Benchmark for TbBi2O4Br (P4/mmm)

Volume. Experiment gives 17.27 Å³/atom (diffraction). Calculations give 17.49 Å³/atom with r2SCAN, 17.21 Å³/atom with r²SCAN+rVV10, 18.04 Å³/atom with PBE and 17.27 Å³/atom with r²SCAN+D4.